DFT results

TaBiSr2O6 (Pmm2) (at 4 GPa) was studied in DFT-r2SCAN, where its calculated energy band gap equals 1.90 eV.
AlBAs2 (Cm) was studied in DFT-HSE06, where its calculated energy band gap equals 1.21 eV.
An isolated sheet of BiSbTe3 was studied in HSE06@PBE, where its calculated energy band gap equals 1.18 eV.
Within HSE06@PBE, monoclinic gallium(III) oxide (uniaxially strained by -1% along [010]) is found to have a calculated energy band gap of 3.69 eV. Experimentally, unstrained Ga2O3 (C2/m) has a band gap of 4.9 eV (direct).
r-BN (R3m) was studied in GW (G0W0@PBE), where its calculated energy band gap equals 5.69 eV. When BN (R3m) is measured, the optical gap is 5.95 eV (3-layer polytype, 8 K, micro-photoluminescence).
barium chloride (Pnma) (under biaxial strain of -0.75% in the (100) plane) was studied in DFT-HSE06, where its calculated energy band gap equals 6.22 eV.
Li3PS2Se2 (Fmm2) (-1.5% uniaxial strain along [001]) was studied in rSCAN, where its calculated energy band gap equals 2.04 eV.
Within optB88-vdW, NbTaZr2Si4 (P2/m) (under biaxial strain of -1% in the (100) plane) is found to have a calculated energy band gap of 0.00 eV.
Ti2NbHfO8 (P422) was studied in DFT-PBEsol, where its calculated energy band gap equals 0.00 eV.
Within DFT-PBEsol, Ge2Sn3Si3 (R3m) (at 1 GPa) is found to have a calculated energy band gap of 0.00 eV.
GaInN2 (Pmn21) (under biaxial strain of +2% in the (001) plane) was studied in PBE0@PBE, where its calculated energy band gap equals 1.85 eV. Experimentally, In0.5Ga0.5N (alloy, wurtzite, P63mc) has a band gap of 1.75 eV (film, 295 K, optical absorption).
LiZnP (F-43m) (+1% uniaxial strain along [001], other dimensions held) was studied in HSE06@PBE, where its calculated energy band gap equals 1.90 eV. In experiments on unstrained LiZnP (F-43m), the band gap is 2.04 eV (direct).
MoNb3O6 (R3) was studied in rSCAN, where its calculated energy band gap equals 0.00 eV.
ferroelectric lithium tantalate (under biaxial strain of -3% in the (0001) plane) was studied in DFT (LDA), where its calculated energy band gap equals 3.75 eV. In the lab, unstrained LiTaO3 (R3c) shows a band gap of 4.53 eV (powder, diffuse reflectance).
Sr2MoCrO6 (P4/mmm) (+1% biaxial strain in the (001) plane) was studied in DFT (LDA) (remark: not the ground state), where its calculated energy band gap equals 0.00 eV.
GeCo (Pm-3m) (spins alternating (001) planes) was studied in DFT-PBE, where its calculated energy band gap equals 0.00 eV. Experimentally, GeCo (P213) has a band gap of 0 eV (metallic, no gap).
Within HSE06@PBE, yellow indium(III) iodide (under biaxial strain of -3% in the (001) plane) is found to have a calculated energy band gap of 2.96 eV. In the lab, InI3 (P21/c) shows an optical gap of 2.71 eV (from a Tauc plot for indirect transitions, at an unstated temperature, by diffuse reflectance, on a powder).
Within DFT-PBE, Ni3RuSi8 (Cmmm) (under biaxial strain of +1% in the (001) plane) is found to have a calculated energy band gap of 0.00 eV.
Within DFT-r2SCAN, SrHf5 (P2/m) (+2.25% uniaxial strain along [010]) is found to have a calculated energy band gap of 0.00 eV.
Within PBE+rVV10L, CrZrHfN3 (Imm2) (at 2 GPa) (remark: doubtful) is found to have a calculated energy band gap of 0.00 eV.
Within DFT-PBEsol, GaScO3 (P63/mmc) is found to have a calculated energy band gap of 2.57 eV.
Within DFT-PBEsol, Nb2HfSi6 (C222) is found to have a calculated energy band gap of 0.00 eV.
WSSe (P-6m2) was studied in DFT-HSE06, where its calculated energy band gap equals 1.36 eV. When WSSe (P3m1) is measured, the optical gap is 1.84 eV (film, 1 layer, photoluminescence band centre).
Within PBE+D3(BJ), AgO2 (Cmcm) is found to have a calculated energy band gap of 0.00 eV.
Within PBE+D3(BJ), Mg2SnSiO6 (R3) is found to have a calculated energy band gap of 3.54 eV.
Zr3NbO8 (P-4m2) ((001)-plane biaxial strain: -3%, cell clamped out of plane) was studied in DFT-PBEsol, where its calculated energy band gap equals 0.00 eV.
An isolated sheet of ZrSSe was studied in PW91, where its calculated energy band gap equals 0.63 eV.
Within PBE0, Cs2PbSnBr6 (P4/mmm) (-2.4% biaxial strain in the (110) plane) is found to have a calculated energy band gap of 2.24 eV.
Within r2SCAN+rVV10, BaVO2S (Pmm2) (spins alternating (001) planes) is found to have a calculated energy band gap of 0.00 eV.
silver copper sulfide (Cmcm) was studied in WC, where its calculated energy band gap equals 0.19 eV. In experiments on AgCuS (room-temperature orthorhombic (beta), Cmc21), the band gap is 1.25 eV (powder, 300 K, diffuse reflectance).
Within DFT-r2SCAN, In2GaSb3 (P3m1) (-3% uniaxial strain along [0001]) is found to have a calculated energy band gap of 0.00 eV.
HfZrS4 (P-3m1) was studied in HSEsol, where its calculated energy band gap equals 1.42 eV.